According to r2SCAN+rVV10, SnCuLa3Se7 (space group P63) (-4.5% uniaxial strain along [11-20]) has a ΔE vs. the undeformed cell of 10.34 meV/atom and a σ (uniaxial, tension positive) of -2.278 GPa.
At the DFT (r2SCAN) level, VCo2Si3 (space group P-4m2) shows a lowest zone-center optical phonon frequency (negative if imaginary) of 220.4 cm⁻¹.
According to r2SCAN+SOC, ZnHg2MgTe4 (space group P3m1) (remark: doubtful: the gap is so narrow that the bands may be inverted) has a directional harmonic mean hole mass ⟨1/mh*⟩⁻¹ of 0.070 mₑ.
According to MS-B86bl, GaInS3 (space group Cmc21) (+1.5% biaxial strain in the (010) plane) has a calculated band gap of 1.99 eV. In experiments on unstrained GaInS3 (P61), the band gap is 2.73 eV (imaging spectroscopic ellipsometry).
At the r2SCAN0 level, ZnO (space group P63mc) (-1% biaxial strain in the (11-20) plane) shows a calculated band gap of 3.48 eV. Measurements on unstrained ZnO (phase not stated) find a band gap of 3.37 eV (bulk literature value).
According to DFT (LDA), Ti5Al2 (space group C2/m) (at 6 GPa) has a density of states N(E) averaged over approximately EF ± 0.2 eV of 0.981 states/eV per atom.
At the hybrid DFT (HSE06) level, CsSiSe3 (space group P-1) shows a cell length a of 7.013 Å, a cell length b of 7.335 Å, a c lattice constant of 8.014 Å, a density of 3.801 g cm⁻³ and an avg. NN distance rNN of 2.537 Å.
At the HISS level, AlGaAs2 (space group C2/m) shows a calculated Eg (direct) of 1.353 eV.
At the DFT-PBEsol level, Al4As3Bi (space group P-43m) shows a bulk modulus B of 63 GPa.
According to AM05, NiPtFe (space group I4mm) (+0.8% biaxial strain in the (110) plane) has a total magnetic moment per atom of 1.27 μ_B/atom.
According to DFT-PBEsol, Nb2Sn (space group Fmmm) (remark: doubtful: it relaxed to a cell whose proportions differ from the given one's by over 8%) has a density of states N(E) averaged over approximately EF ± 0.4 eV of 0.549 states/eV per atom.
At the DFT-PBEsol level, Sn2CN4 (space group Aea2) shows a V/N of 19.0 A^3/atom.
At the r2SCAN+SOC level, Al4InPtY (space group P4/mmm) shows a density of states N(E) averaged over approximately EF ± 0.2 eV of 0.355 states/eV per atom.
At the DFT-PBEsol level, AuCaSb (space group P63mc) (-1.2% uniaxial strain along [1-100]) shows a V/N of 23.7 A^3/atom. Measurements on unstrained AuCaSb (P63/mmc) find a volume of 23.85 Å³/atom (diffraction).
At the hybrid DFT (HSE06) level, ZrPbO3 (space group P21/m) (at 8 GPa) shows a calculated band gap of 3.78 eV.
According to DFT-PBEsol, ZrScN (space group P-6m2) (-1.5% biaxial strain in the (11-20) plane) (remark: without LO-TO splitting) has a highest optical phonon frequency at Γ of 574 cm⁻¹.
At the hybrid DFT (HSE06) level, V2Mn (space group I4/mmm) (remark: without LO-TO splitting) shows a highest optical phonon frequency at Γ of 402 cm⁻¹.
According to DFT (r2SCAN), TiZr2Mg (space group P4/mmm) has a lowest zone-center optical phonon frequency (negative if imaginary) of 112.1 cm⁻¹.
According to DFT-PBEsol, Ag2PdSc3 (space group P4/mmm) has an electrical resistivity at 300 K of 22.1 uOhm cm.
According to DFT (r2SCAN), ZnCd2MgSe4 (space group P-42m) has an enthalpy of formation of -0.95 eV per atom.
According to PET-MAD-S 1.6 (machine-learned potential), AgKPo (space group P4/nmm) has a Voigt–Reuss–Hill shear modulus of 9.91 GPa, a Hill-averaged Young's modulus of 26.07 GPa, a c11 of 43.23 GPa, a c12 of 8.07 GPa, a c13 of 18.71 GPa and a c33 of 35.17 GPa.
At the DFT (r2SCAN) level, Sn4SiGe5 (space group R3m) shows a density of states N(E) averaged over approximately EF ± 0.4 eV of 0.052 states/eV per atom, a highest zone-center phonon frequency of the computed cell of 378.8 cm⁻¹ and a mixing enthalpy with respect to R3m Sn2Si3 and R3m Sn2Ge3 of 2.492 meV/atom.
According to PBEsol+U, CaBaOS (space group P63mc) (remark: without LO-TO splitting) has a highest optical phonon frequency at Γ of 541 cm⁻¹.
At the r2SCAN+D3(BJ) level, GaNbTaB (space group Cm) shows an enthalpy of formation of -0.51 eV per atom.
At the DFT-PBEsol level, Al2Ga3InAs6 (space group P3m1) shows a V/N of 23.6 A^3/atom.
At the DFT-PBEsol level, V2ScN (space group Cmmm) shows a Poisson's ratio νH in the Hill approximation of 0.342, an isotropic aggregate VP of 6.711 km/s, a polycrystalline transverse sound velocity of 3.289 km/s and a θD from elastic constants of 470.2 K.
According to r2SCAN+SOC, WNb2TiP4 (space group Pmm2) has a density of states N(E) averaged over approximately EF ± 0.2 eV of 0.268 states/eV per atom.
At the r2SCAN-L level, HgCdS2 (space group P3m1) (4 + 4 superlattice) shows a calculated band gap of 0.27 eV.
At the WC level, tetragonal zircon BiVO4 (space group I41/amd) (+4.5% uniaxial strain along [001]) shows a calculated Eg (direct) of 2.393 eV.
According to DFT (LDA), InLiGeF6 (space group P312) has a V/N of 14.2 A^3/atom.
At the r2SCAN+rVV10+SOC level, Al2Li2SSe3 (space group C2) shows an enthalpy of formation of -1.32 eV per atom.
At the vdW-DF-cx level, CdAgLaAs2 (space group P3m1) shows a calculated band gap of 0.33 eV.